First-principles data

## PbCdS2 in Pmn21, Bi substituting for Pb, 25% Bi
RPBE results
computed largest spacing between adjacent energy levels near the Fermi level: 0.798 eV
computed energy gap between occupied and unoccupied states: 0.000 eV

## SnSSe in P21/m, S(Sn)^{0} center, 24-atom host supercell
PBE+D3 results
computed largest spacing between adjacent energy levels near the Fermi level: 0.715 eV
computed energy gap between occupied and unoccupied states: 0.715 eV
expt.: SnSSe (alloy, P-3m1): band gap 1.59 eV (nanostructure, diffuse reflectance)